Calculated properties

Within GGA-PBE, ilmenite-type cobalt(II) titanate is found to have a cell volume per atom of 10 Å3/atom. Experiment gives it a volume of 10.31 Å³/atom (diffraction).
Within r²SCAN, Al2 Ho1 Ni1 (Cmcm) is found to have a mass per unit volume of 6.63 g cm⁻³, an energy relative to competing phases of -33 meV per atom and a density of states at the Fermi level of 0.39 per eV per atom.
Within r²SCAN, YClF2 (Cmcm) is found to have a cell volume per atom of 16 Å3/atom.
Within r2SCAN+rVV10, Cl1 Os1 Th1 (P4/nmm) is found to have a formation enthalpy of -1.0 eV/atom.
Ti6BeGe2 (P-62m) was studied in r²SCAN, where its shear modulus G equals 87 GPa and its Young's modulus E equals 215 GPa.
Within GGA-PBE, PbPd3O4 (Pm-3n) is found to have a cell volume per atom of 13 Å3/atom.
Within r²SCAN, ZnCo2Ti3N3 (P4/mmm) is found to have a mass per unit volume of 6.66 g cm⁻³, an energy relative to competing phases of 61 meV per atom, an E_coh of 5.61 eV/atom and a density of states at the Fermi level of 0.33 per eV per atom.
B1 F5 Li2 (I41/amd) was studied in r²SCAN, where its shear modulus G equals 29.8 GPa.
Cr1 Lu3 O6 (Ia-3) was studied in r2SCAN+U, where its mass per unit volume equals 8.69 g cm⁻³ and its energy relative to competing phases equals 77 meV per atom.
Within HSE, Ag1 Br5 Pd2 (C2/c) is found to have a theoretical minimum direct energy gap of 1.70 eV.
Within r2SCAN+rVV10 with independent particles and HSE06's gap, beta-silver(I) molybdate (gap: HSE06, wavelength: 589, thickness: 500) is found to have a high-frequency dielectric constant ε_∞ in the independent-particle approximation of 4.92.
Within r²SCAN, TcAl2 (I4/mmm) is found to have a mass per unit volume of 5.88 g cm⁻³, an energy relative to competing phases of 69 meV per atom, an E_coh of 4.94 eV/atom and a density of states at the Fermi level of 0.65 per eV per atom.
Cs1 S3 U1 (P63/mmc) was studied in r2SCAN+rVV10, where its incompressibility equals 18 GPa.
Within GGA-PBE, SrCaFeH6 (F-43m) is found to have a cell volume per atom of 11 Å3/atom.
silver isocyanate (P21/m) was studied in r²SCAN, where its mass per unit volume equals 4.18 g cm⁻³, its energy relative to competing phases equals 231 meV per atom and its E_coh equals 4.81 eV/atom. Experiment gives it a density of 4 g/cm³ (cyanate).
Within r²SCAN, B1 Mg2 O5 Sc1 (P2/m) is found to have a mass per unit volume of 3.36 g cm⁻³, an energy relative to competing phases of 65 meV per atom and an E_coh of 6.19 eV/atom.